First-principles data

| Crystal | Symmetry | Case | lab value | Functional | Remark | Result |
|---|---|---|---|---|---|---|
| Ti₂V₂CN₃ | Cmmm | - | - | r2SCAN meta-GGA | - | a 5.927 Å; lattice constant b 8.385 Å; c-axis lattice parameter 2.966 Å; crystallographic density Dx 5.671 g/cm3; average nearest-neighbor distance 2.061 Å |
| Pb2Ge3C | Cm | on the lattice of Sn2Ge3C | - | r2SCAN meta-GGA | - | average nearest-neighbor distance 2.215 Å; avg. 1NN shell distance (Pb site) 2.310 Å |
| Mn3Ga | Pmm2 | at 4 GPa | Mn3Ga (tetragonal, I4/mmm) at ambient pressure: density = 7.184 g/cm³ (300 K, from X-ray cell) | r2SCAN meta-GGA | - | crystallographic density Dx 6.923 g/cm3; average nearest-neighbor distance 2.686 Å; shortest Ga–X distance (X any atom) 2.682 Å |
| BaNiS₃ | P6₃/mmc | on the lattice of BaPdS3 | - | r2SCAN meta-GGA | doubtful: the gap is so narrow that the bands may be crossed or inverted | theoretical energy gap 0.07 eV |
| SnF4 | C2/c | at 1 GPa | - | mBJ | - | theoretical lowest direct band-gap energy E_dir 5.549 eV |
| BeCd₆S₇ | R3m | - | - | HSE06 hybrid DFT | - | atomic volume 23.9 Å³ per atom |
| YMoN₃ | Ama2 | - | - | WC | - | atomic volume 14.5 Å³ per atom |
| Ba₄NiAgO₈ | Cmmm | - | - | r2SCAN-L | - | net magnetic moment μ 0.05 μ_B/atom |
| Li₆TeO₆ (lithium orthotellurate) | R-3 | - | a = 7.922, c = 6.956 Å (diffraction) | DFT (PBEsol) | doubtful | crystallographic density Dx 3.237 g/cm3; average nearest-neighbor distance 1.930 Å; a 8.094 Å; c-axis lattice parameter 7.195 Å |
| ordered Fe₃Sn₀.₅Si₀.₅ | P4/mmm | +3.6% uniaxial strain along [110] | - | PBEsol+DMFT | - | theoretical energy gap 0.00 eV |
| Zr₃NbTi₂Ge₄ | Amm2 | +1.6% biaxial strain in the (100) plane | - | r2SCAN meta-GGA | - | a 3.676 Å; lattice constant b 9.989 Å; c-axis lattice parameter 9.920 Å; crystallographic density Dx 6.864 g/cm3; average nearest-neighbor distance 2.672 Å; min. Nb–1NN distance 2.656 Å |
| D022 tantalum trialuminide | I4/mmm | - | - | MACE-MPA-0 (machine-learned potential) | - | GH 115.2 GPa; Hill-averaged Young's modulus 279.0 GPa; elastic modulus C11 252.9 GPa; elastic modulus C12 154.5 GPa; elastic modulus C13 71.29 GPa; elastic modulus C33 347.6 GPa |
| AgCd₂AlTe₄ | I-42m | - | - | r2SCAN meta-GGA | - | elastic modulus C33 55.38 GPa; elastic modulus C44 21.64 GPa; νH 0.340; longitudinal sound speed in the polycrystalline material 3.428 km/s; polycrystalline shear wave velocity 1.688 km/s; elastic-constant Debye temperature TD 176.1 K |
| VNi₃ | P6₃/mmc | - | - | DFT (PBEsol) | - | E_form -0.25 eV/atom |
| Mn₂CoSi₃ | Cmmm | +4.5% uniaxial strain along [100] | - | CHGNet 0.3.0 (machine-learned potential) | - | strain energy Es 5.169 meV per atom; σ (uniaxial, tension positive) 2.770 GPa |
| Ag₂MnCl₄ | I-4 | - | - | HSE06 hybrid DFT | - | hole conductivity effective mass (directional harmonic mean) 1.217 m_e; largest on-site spin moment 4.537 μB |
| Cs₂CdGeTe₄ | I-42m | - | - | MACE-MPA-0 (machine-learned potential) | - | min. optical phonon freq. at Γ (imag. as negative) 25.94 cm⁻¹ |
| zinc-blende gallium nitride | - | -1.6% uniaxial strain along [110] | unstrained GaN (P63mc): volume = 11.52 Å³/atom (diffraction) | GFN1-xTB (tight binding) | - | atomic volume 12.8 Å³ per atom |
| Ni3Si | Fm-3m | - | - | SevenNet-l3i5 (machine-learned potential) | - | atomic volume 10.8 Å³ per atom |
| SrFeBi₂O₆ | R3 | spins 120° spiral | - | DFT (PBEsol) | - | net magnetic moment μ 0.00 μ_B/atom |
| Y₃PdIn₅ | P-62m | +0.75% uniaxial strain along [1-100] | - | r2SCAN meta-GGA | - | average DOS within approximately ±0.2 eV of the Fermi level 0.292 states/eV per atom; strain energy Es 0.415 meV per atom; σ (uniaxial, tension positive) 0.740 GPa |
| SrAl₂O₄ (strontium aluminate) | P2₁ | -1% biaxial strain in the (010) plane | - | DFT (PBEsol) | - | median optical transition energy E_med 10.63 eV; strain energy Es 1.446 meV per atom; mean in-plane normal stress in the tension-positive convention -1.510 GPa |
| TiRhCu₂ | I4/mmm | +3% uniaxial strain along [100] | - | r2SCAN meta-GGA | - | average DOS within approximately ±0.2 eV of the Fermi level 0.420 states/eV per atom; ⟨vF⟩ 3.829 10⁵ m/s; strain energy Es 4.165 meV per atom; σ (uniaxial, tension positive) 3.591 GPa |
| MnPdNiGa | I-4m2 | -1% biaxial strain in the (001) plane | - | SCAN | - | net magnetic moment μ 1.06 μ_B/atom |